compound, space group, case, theory, result, measured
tetragonal hafnium(IV) oxide, -, -, DFT (PBE), shear modulus (Hill average) 40.32 GPa; Young's modulus (Hill average) 112.4 GPa; elastic constant C11 353.0 GPa; elastic constant C12 226.0 GPa; elastic constant C13 59.93 GPa, "HfO2 (P21/c): shear modulus 109.2 GPa (powder, sonic resonance at room temperature); HfO2 (monoclinic, P21/c): Young's modulus 240 GPa (298 K)"
InS, -, sheet, HSE06 hybrid DFT, ionization energy 6.89 eV, -
fcc Ir, Fm-3m, -, optB88-vdW, elastic constant C44 243.9 GPa, "C44 256 GPa (single crystal, 300 K)"
NbWCo4, P-6m2, +1.2% shear strain between [0001] and [1-100], DFT (PBEsol), density of states within about 0.4 eV of the Fermi level 1.486 states/eV per atom; energy relative to the unstrained cell 0.512 meV/atom; shear stress 1.138 GPa, -